EuHg (Pm-3m): theory against experiment

Lattice constant a: calculated: GGA-PBEsol 3.797 Å | expt.: 3.88 Å (diffraction)
Volume: calculated: PET-OMat-S (machine-learned potential) 29.62 Å³/atom; GGA-PBEsol 27.35 Å³/atom; HSE12s 31.56 Å³/atom; HSE 30.84 Å³/atom; r²SCAN 28.73 Å³/atom | expt.: 29.21 Å³/atom (diffraction)